Computed values

Q: What does r²SCAN give for Ga6AlP5As2 (R3m)?
A: The directionally averaged hole effective mass (harmonic mean) is 0.252 m0.

Task: estimate the HSE06 result for zincblende InSb (F-43m, No. 216) (+1.2% uniaxial strain along [001]).
Answer: computed VBM–CBM gap 0.24 eV
As measured, unstrained InSb (ZnS type, F-43m) has a band gap of 0.17 eV (298 K).

Task: estimate the GFN1-xTB (tight binding) result for ordered Ge0.1Si0.9 (Imm2, No. 44).
Answer: computed VBM–CBM gap 0.44 eV

Q: What does rVV10 give for I8BrCl3 (P1, No. 1) (-0.75% biaxial strain in the (100) plane) (remark: without LO-TO splitting)?
A: The ω_max(Γ) is 286 cm⁻¹.

Q: What does HSE06 give for VRuIrGa (F-43m) (at 1.5 GPa)?
A: The lowest Γ-point phonon frequency excluding acoustic modes (imaginary reported as negative) is 201.1 cm⁻¹.

Q: What does PBEsol give for ZnSbP (I212121)?
A: The computed VBM–CBM gap is 0.00 eV.

Q: What does r²SCAN give for Ti3NbPd2 (P4/mmm)?
A: The DOS within ~0.4 eV of EF is 1.181 states/eV per atom.

Task: estimate the MACE-MPA-0 (machine-learned potential) result for FeIr2Mg3 (P4/mmm, No. 123) (remark: not the ground state).
Answer: single-crystal elastic constant C44 72.90 GPa and VRH Poisson's ratio 0.354

Task: estimate the HSE06 result for K6Zn3O (C2/m, No. 12).
Answer: E_form -0.18 eV atom⁻¹

Task: estimate the r²SCAN result for ordered Co2Ga0.5Al0.5Sn (Pmmm, No. 47).
Answer: E_form -0.03 eV atom⁻¹

Task: estimate the PET-MAD-S 1.6 (machine-learned potential) result for Zn2Ag2Al (I4/mmm, No. 139) (remark: without LO-TO splitting).
Answer: ω_max(Γ) 237 cm⁻¹

Task: estimate the HSE06+D3(BJ) result for Zr3PtS4Se4 (P3m1, No. 156).
Answer: E_form -1.32 eV atom⁻¹

Task: estimate the r²SCAN result for 2H-CuAlO2 (+1.6% biaxial strain in the (10-10) plane).
Answer: volume 10.1 Å³/atom
As measured, unstrained CuAlO2 (P63/mmc) has a volume of 9.99 Å³/atom (diffraction).

Q: What does r2SCAN+SOC give for perovskite LaLuO3 (-1% uniaxial strain along [100])?
A: The computed minimum vertical band gap is 4.418 eV.
In the lab, unstrained LaLuO3 (perovskite, Pnma) shows an optical gap of 5.6 eV.

Task: estimate the GAM result for BaSrAgBi (F-43m) (at 6 GPa).
Answer: lowest Γ-point phonon frequency excluding acoustic modes (imaginary reported as negative) 77.41 cm⁻¹

Q: What does HSE06 give for SrAgF4 (I4/mcm, No. 140)?
A: The E_form is -2.53 eV atom⁻¹.

Task: estimate the M06-HF result for AlGaN2 (R3m) (-1.6% biaxial strain in the (0001) plane).
Answer: computed VBM–CBM gap 9.77 eV

Task: estimate the r²SCAN result for SrIrGe2 (R-3m, No. 166) (remark: without LO-TO splitting).
Answer: ω_max(Γ) 200 cm⁻¹

Task: estimate the r²SCAN result for WO3 (P2_1/c, No. 14) (+1.2% shear strain between [001] and [010]) (remark: without LO-TO splitting).
Answer: ω_max(Γ) 1071 cm⁻¹

Q: What does PET-MAD-S 1.6 (machine-learned potential) give for Ba4Pt4Zn3Cd (Imm2)?
A: The volume is 26.5 Å³/atom.

Q: What does HSE06+D3(BJ) give for H2Cd2O3 (P-3m1, No. 164)?
A: The computed VBM–CBM gap is 2.26 eV.

Q: What does r²SCAN give for Zr2AlC (R3m)?
A: The volume is 17.4 Å³/atom.

Q: What does LDA give for RuAuSn4 (P4/mmm)?
A: The computed VBM–CBM gap is 0.00 eV.

Task: estimate the MS2 result for Na2HgSiTe4 (I-42m).
Answer: volume 35.1 Å³/atom